Gd-Hg-Ga compound GdHgGa [P6₃/mmc], uniaxially strained by +2% along [11̄00]; LDA; mean density of states in a window of roughly ±0.2 eV centred on EF: 0.779 states/eV per atom; spin polarisation of the electronic states near the Fermi level: -29.20 %; maximum atom-resolved spin moment: 6.979 μ_B
W-Co compound W₇Co₆ [R3̄m], ε_biax = -2.4% in the (101̄0) plane; r²SCAN; V/N: 12.7 A^3/atom
C₁₀H₈FNO₂S [P1̄]; HISS; calculated band gap: 5.52 eV
Ca₄As₂HBr [R3m], 30% unlike-species pairs, R3m ordering; LDA (remark: doubtful: it includes the strain energy of another functional's geometry); relative energy vs. the R3̄m ordering with 40% heteroatomic pairs: 109.8 meV per atom
ordered W₀.₅Mo₀.₅O₃ [P3m1], 33% unlike-species pairs, P3m1 ordering; r²SCAN; ΔHf: -2.19 eV atom⁻¹
MoP2 [Cmc21], -0.8% biaxial strain in the (001) plane; r²SCAN; longest Mo–X distance (X = first-shell neighbor): 2.493 Å; lattice strain Δd/d0 of the (001) planes: 0.542 %
MgNbRh2 [Fm-3m]; PET-OMat-S (machine-learned potential); V/N: 15.7 A^3/atom
calcium gallium oxide Ca₂Ga₂O₅ [Ima2], ε_biax = +2% in the (001) plane; HSEsol; calculated Eg (direct): 3.456 eV
Ba3P2O2Se6 [P-3m1], on the lattice of Ba3P2O2S6; evGW0@r2SCAN; calculated band gap: 2.27 eV
CaBaGeS₄ [P2₁/m]; PET-OMat-S (machine-learned potential); ΔHf: -1.41 eV atom⁻¹
Ti-Ta-Ni-Al compound TiTaNiAl₅ [P4/mmm]; WC (remark: doubtful: it includes the strain energy of another functional's geometry); ΔHf: -0.26 eV atom⁻¹
Zn₃Cd₃SeTe₅ [P2/m], under 1.5 GPa pressure; GGA-PBEsol; calculated band gap: 0.00 eV
ordered K₁.₅Na₀.₅AuAs [Pm], under 2 GPa pressure; GGA-PBEsol; V/N: 25.5 A^3/atom
ordered Ge₀.₉Sn₀.₁ [I4̄], ε_biax = +1.6% in the (001) plane; PET-MAD-S 1.6 (machine-learned potential); strain-induced change in total energy: 3.379 meV per atom; direction-averaged in-plane stress σip (positive for tension): 1.398 GPa
Y-Pd-Cu-Ga compound Y₂PdCu₃Ga₄ [P4̄m2]; PET-OMat-S (machine-learned potential); Voigt–Reuss–Hill shear modulus: 33.63 GPa; isotropic Young's modulus in the Voigt–Reuss–Hill (VRH) scheme: 90.08 GPa; elastic modulus C11: 116.0 GPa; elastic modulus C12: 74.52 GPa; elastic modulus C13: 82.39 GPa; elastic modulus C33: 136.7 GPa
RbCuInF6 [P-31m]; r²SCAN; calculated band gap: 0.00 eV
C₃H₅AuClN [P2₁/m]; rVV10; calculated band gap: 3.33 eV
Nb-Ru-Ir-Co compound Nb₂Ru₃IrCo₂ [Pmm2], under 15 GPa pressure; PET-OMAD-S (machine-learned potential); V/N: 12.8 A^3/atom
FeO [I4/mmm]; rMS-RPBEl (remark: not the ground state); mean density of states in a window of roughly ±0.4 eV centred on EF: 1.165 states/eV per atom; maximum atom-resolved spin moment: 3.626 μ_B [measured: FeO (Fm-3m): ordered moment 4.03 μB (for Fe, for the composition Fe₀.₉₉O, at 8 K, by neutron diffraction, on a powder)]
ordered Ba₂Sn₀.₇₅Ge₀.₂₅P₂ [P1], ε_biax = -0.8% in the (001) plane; GGA-PBEsol; V/N: 29.7 A^3/atom
Dy₂O₂Se [P3̄m1]; EV93; calculated band gap: 0.00 eV
MgPbSeTe [Pmn2₁]; GGA-PBEsol; lowest optical-branch frequency at the BZ center (negative for an imaginary mode): 26.43 1/cm
calcium europium nickel germanide Ca₃EuNi₄Ge₃ [Cmcm]; PBE+U; maximum atom-resolved spin moment: 6.710 μ_B
Ta-Co compound TaCo [P4/mmm]; PBEsol+DMFT (remark: not the ground state); highest long-lived on-site d-electron moment in the paramagnetic (PM) phase: 0.799 μ_B; maximum equal-time d-shell moment: 1.584 μ_B; quasi-particle mass in units of the bare band mass: 2.135
Cr-Fe-Cu compound CrFe₂Cu [I4/mmm]; GGA-PBEsol (remark: doubtful); B0: 192 GPa
Co-Pd-Ni compound CoPdNi₆ [P6̄m2]; PET-OMat-S (machine-learned potential) (remark: without LO-TO splitting); top zone-centre optical mode: 291 1/cm
Ru-Cu compound Ru₄Cu [I4/m], +3.6% shear deformation between [100] and [001]; PBEsol+DMFT; highest long-lived on-site d-electron moment in the paramagnetic (PM) phase: 0.212 μ_B; maximum equal-time d-shell moment: 1.603 μ_B; quasi-particle mass in units of the bare band mass: 1.268
ordered MnSi₀.₅Ge₀.₅ [P2₁], ε_biax = -0.8% in the (001) plane; r²SCAN (remark: doubtful); strain-induced change in total energy: 1.665 meV per atom; direction-averaged in-plane stress σip (positive for tension): -2.601 GPa
tungsten molybdenum germanide W₄MoGe₃ [I4/mcm]; optPBE-vdW; ΔHf: 0.19 eV atom⁻¹
barium manganese zinc fluoride BaMnZnF₆ [P312]; B3LYP; maximum atom-resolved spin moment: 4.617 μ_B
GeSn₂Zn₃O₆ [P4mm]; HSE; calculated band gap: 2.28 eV
B₄P₃As [P3m1], +1.2% shear deformation between [112̄0] and [11̄00]; r2SCANh; calculated band gap: 1.47 eV